compound; symmetry; system; lab value; functional; remark; result
KI; Pm-3m; -; KI (Fm-3m): optical gap 5.8 eV (lowest absorption peak); DD-RSH-CAM with spin-orbit coupling; -; calculated E_gap 5.76 eV
Ti3NiCu2; P4/mmm; -; -; r2SCAN meta-GGA; -; volume 14.1 A^3/atom
Th27As2O51; I-4m2; -; -; r2SCAN meta-GGA; -; "density ρ 9.76 g/cm^3; ΔE vs. competing phases 98 meV/atom; E_coh 7.87 eV atom⁻¹"
rhombohedral Sn₂Ti₅C₄; R3̄m; -; -; r2SCAN meta-GGA; -; net spin moment 0.00 Bohr magnetons per atom
tetragonal TlKF₄; P4/mmm; -; -; r2SCAN meta-GGA; -; volume 15.1 A^3/atom
cubic TiSr₂GeO₆; Fm3̄m; -; -; r2SCAN meta-GGA; -; calculated E_gap 3.16 eV
Si(O)(O)–S–Si dimer capped with H (left) and OH (right) at a strain of +0.5%; -; -; -; VASP (PBE, half hole); -; "ΔBE(O 1s) 0.15 eV; shift in 2p binding energy of the Si atom on the right 1.46 eV"
ZrO2: monoclinic ZrO2 with 1 C, 1 N and 1 H added, and 1 O removed, structure 023b4e; -; -; -; our DFT code (PBEsol); -; ΔE vs. initial structure -0.83 eV
Cd recoil in AlP under +1.5% strain; -; -; -; PBEsol Born-Oppenheimer dynamics; -; displacement threshold 6.21 eV
YNiSb; F-43m; (110) surface, no spin; -; r2SCAN meta-GGA; -; surface energy 1.36 J/m^2
tetragonal Pd₂SrAs₂(112); I4/mmm; -; -; r2SCAN meta-GGA; -; WF 3.89 eV
GaN doped to 10^15.5 cm⁻³ with magnesium, grown at 1380 °C in 10^0 bar of hydrogen with the anion chemical potential a fraction 1 of the way from the anion-poor to the anion-rich limit, and subsequently annealed at 1100 °C; -; -; -; our DFT code (r2SCAN); hydrogen from H2 or its compound with the anion, whichever gives it the lower chemical potential; "electron chemical potential at 300 K 0.273 eV; acceptor transition level relative to the VBM 0.218 eV"
SrSc2Cu7; R-3m; -; -; r2SCAN meta-GGA; -; "density ρ 5.64 g/cm^3; E_coh 3.79 eV atom⁻¹; density of states at the Fermi level 0.459 per eV per atom"
orthorhombic GaGe₁₄VO₃₂; Cmmm; -; -; HSE06 hybrid DFT; -; calculated band gap including spin-orbit coupling 2.51 eV
orthorhombic IrCr(101); Pmma; no spin; -; DFT (PBE); -; surface energy 2.84 J/m^2
cubic Ir₃La(221); Pm3̄m; -; -; DFT (PBE); -; WF 3.36 eV
rhombohedral Ga₇ZnTe₈; R3m; compare: mixture; -; BEEF-vdW against the same mixture; -; reaction energy for formation from competing phases with the BEEF-vdW functional 44 meV/atom
RhSi; P63/mmc; -; -; r2SCAN meta-GGA; -; calculated E_gap 0.00 eV
fluorite EuF₂; -; -; formation enthalpy -1188 kJ/mol (298 K, Knudsen effusion with gas dissociation energy); r2SCAN meta-GGA; -; formation enthalpy -4.09 eV atom⁻¹
Heusler Ni₂MgSb; -; -; volume 13.84 Å³/atom (diffraction); r2SCAN meta-GGA; -; volume 14.3 A^3/atom
monoclinic BiBr₃(112̄); C2/m; -; -; optB86b-vdW; -; surface energy 0.23 J/m^2
hexagonal Mo₃B₂S₉; P6̄2m; -; -; r2SCAN+rVV10; -; "density ρ 3.91 g/cm^3; ΔE vs. competing phases 31 meV/atom; E_coh 4.94 eV atom⁻¹"
orthorhombic MoNbCuS₄(101); Pmm2; another cut; -; r2SCAN meta-GGA; may be polar; surface energy 1.37 J/m^2
rhombohedral SnCaO₃; R3c; -; -; r2SCAN+rVV10; -; "highest hole effective mass in any crystal direction 3.19 mₑ; separation ΔE between the top valence band and the next lower band at the hole band edge 0.34 eV; minimum interband spacing to the next-higher band over near-edge electron states 3.25 eV; minimum VB1–VB2 splitting over states near the VBM 0.24 eV"